At the r²SCAN level, chromium diboride in P6₃/mmc, hexagonal (non-spin-polarized) shows a theoretical VBM–CBM gap of 0.00 eV. Experimentally, CrB2 (P6/mmm) has a band gap of 0 eV (a metal, no gap).